First-principles data

According to DFT-HSE06, orthorhombic PtNi2 (010) [Cmcm] (11.0 Å thick) (remark: doubtful: the cells may be in different spin or electronic states, so their differences needn't come from the stated change) has a total magnetic moment per atom of 0.78 μB/atom.
At the PBEsol+SOC level, awaruite (Ni3Fe) shows a total magnetic moment per atom of 1.16 μB/atom. Experiment gives it a saturation moment per atom of 1.2 μB (Cu3Au type, 0 K, ordered state).
According to DFT-HSE06, tetragonal Ir3Co4Pt [P4mm] has a total magnetic moment per atom of 1.53 μB/atom.
According to DFT-HSE06, the (100) surface of LaMnFeSi2 [I-4m2] (7.9 Å film) has a total magnetic moment per atom of 1.24 μB/atom.
At the DFT-HSE06 level, USSe [Pnma] shows a total magnetic moment per atom of 0.67 μB/atom. As measured, it has a net moment of 0.363 μB/atom (at 2 K, by SQUID magnetometry, on a single crystal).
At the DFT-PBEsol level, a slab model of the (001) surface of La8PdSn2 (film thickness ~13 Å, plane indexed on the ordered lattice, Ce replacing the outermost La atoms) shows a total magnetic moment per atom of 0.12 μB/atom.
At the HLE17 level, a sheet of ZnMoF6 [C2/m] (1 layer) shows a total magnetic moment per atom of 0.25 μB/atom.
At the SCAN+rVV10 level, the (100) surface of MnFe3Co [Imm2] (6.0 Å film) shows a total magnetic moment per atom of 2.73 μB/atom.